formula, symmetry, system, method, remark, result, experiment
trigonal NaLi₅Zn₃Se₃S₃, "P31m, no. 157", -, TASK, -, theoretical direct–fundamental bandgap difference (TASK) 0.00 eV, -
TaPtAl, Cmcm, -, HSE, -, net magnetization 0.0 μB/atom, -
tetragonal Na₇SBr₂, "P4/mmm, no. 123", -, r2SCAN+rVV10, -, smallest eigenvalue of the plasma frequency tensor 1.37 eV; ratio of the second-largest to the largest principal plasma energy 1; solar absorption efficiency of a flat surface 43 %; light transmittance τv of a layer of thickness 10 nm under daylight illumination 91 %; Q_LSP (−ε′/ε″) at 633 nm 1.12; optical reflectivity at a wavelength of 633 nm 71 %, -
InSBr, P21/c, -, HSE06+D3, relaxed again to an a axis 15% shorter than its try's, HSE06 maximum zone-center phonon frequency without the non-analytical term correction 337 cm^-1; fraction of the total IR intensity in the strongest line (HSE06) 23 %; HSE06 integrated intensity of the strongest infrared band 143 km/mol per formula unit; total IR intensity per unit volume (HSE06) 8.21 km/mol per Å³, -
In2ICl, I-4m2, carriers: electrons, "HSE06 with spin-orbit coupling where it matters, over all directions", -, CBM effective mass 0.29 m₀, -
crystalline borazine (B₃N₃H₆), -, -, HSE, -, theoretical band gap Eg 6.3 eV, -
monoclinic LuTiTaO₆ (111) surface, "P2₁/c, no. 14", -, r²SCAN, -, E_surf 1.3 J/m2, -
Y4C7, P21/c, -, HSE, -, V/N 14 A^3/atom, -
cubic Tl₂SnI₆, "Fm3̄m, no. 225", -, "Meep, on r2SCAN with the gap of HSE06", -, ER of the wire-grid polarizer (WGP) at 193 nm 14.6 dB; WGP transmission T (λ = 193 nm) 26 %, -
tetragonal NaHoF₄, "P4/nbm, no. 125", -, r2SCAN0, -, static εr 8, -
orthorhombic-II HfO₂, -, -, Boltzmann equation in the hybrid HSE06, -, "relative coherence contribution to the lattice thermal conductivity at 300 K (BTE, HSE06) 6.77 %; κL,max/κL,min at 300 K (HSE06, BTE) 1.43; smallest eigenvalue of the HSE06 κl tensor at 300 K 5.70 W m-1 K-1; mean relative phonon linewidth at 300 K (BTE, HSE06) 2.32 %; direction-averaged lattice thermal conductivity κ_lat at 300 K from the HSE06 phonon BTE 7.09 W m-1 K-1", HfO2 (phase not stated): thermal conductivity = 1.14 W/(m K) (298 to 698 K)
VBO4, I-4, -, GGA-PBEsol, without LO-TO splitting, top zone-centre optical mode 1080 cm^-1, -
trigonal MoZn₅, "P3̄m1, no. 164", -, r²SCAN, -, formation energy per atom 0.0 eV/atom, -
Nb3TeIBr3Cl3, P3m1, -, r2SCAN+rVV10, -, shear modulus 15 GPa; Young's modulus of elasticity 38 GPa, -
monoclinic PbTi₂SnW₂O₁₂, "C2, no. 5", -, r²SCAN, -, theoretical band gap Eg 1.9 eV, -
monoclinic BNH, "Cm, no. 8", -, HSE, -, theoretical Eg^dir 5.41 eV, -
V2BrClF4, P21/m, -, r2SCAN+U+rVV10, -, formation energy per atom -2.5 eV/atom, -
y-Y₂Si₂O₇, -, temperature: 300, Boltzmann equation in the hybrid HSE06, -, "direction-averaged lattice thermal conductivity κ_lat at 300 K from the HSE06 phonon BTE 6.77 W m-1 K-1; lattice thermal conductivity along the least conductive direction at 300 K (BTE, HSE06) 6.48 W m-1 K-1; κL,max/κL,min at 300 K (HSE06, BTE) 1.11; mean relative phonon linewidth at 300 K (BTE, HSE06) 1.68 %; relative coherence contribution to the lattice thermal conductivity at 300 K (BTE, HSE06) 5.33 %", Y2Si2O7 (C2/m): thermal conductivity = 5.4 W/(m K) (295 K)
tetragonal Ta₂N₃, "P4̄m2, no. 115", -, r2SCAN+rVV10, -, formation energy per atom -1.3 eV/atom, -
tetragonal ZnIn₂O₂F₄, "P4₂/mnm, no. 136", -, HSE, -, theoretical band gap Eg 3.1 eV, -
rhombohedral LaGaO3, R-3c, -, r2SCANh, -, formation energy per atom -3.0 eV/atom, -
trigonal Al₂Rh₄O₉, "P321, no. 150", "temperature: 300, mass of: Al, mass: 102.9", "Boltzmann equation in r2SCAN, with Al's mass set to 102.9", -, "coherence fraction κC/(κP + κC) at 300 K from r2SCAN BTE calculations with one element's mass modified 2.82 %; r2SCAN BTE 4ph share of heat-carrying phonon scattering at T = 300 K with mass substitution on one element 3.1 %; κ-weighted median phonon MFP at 300 K with mass substitution on one element (Boltzmann transport, r2SCAN meta-GGA) 121.6 nm; lattice thermal conductivity along the a axis at 300 K from the Boltzmann transport equation in r2SCAN with the atomic mass of one element changed 16.39 W m-1 K-1; r2SCAN lattice thermal conductivity κ_lat in the b direction at 300 K from the Boltzmann transport equation with one element's mass altered 16.39 W m-1 K-1; c-axis lattice thermal conductivity at 300 K from the Boltzmann transport equation in r2SCAN with the atomic mass of one element altered 18.36 W m-1 K-1", -
trigonal SrZnGaSi₅As₂, "P3̄m1, no. 164", -, r²SCAN, -, net magnetization 0.0 μB/atom, -
monoclinic GeSiB₅, "C2, no. 5", -, r2SCAN+rVV10, -, net magnetization 0.0 μB/atom, -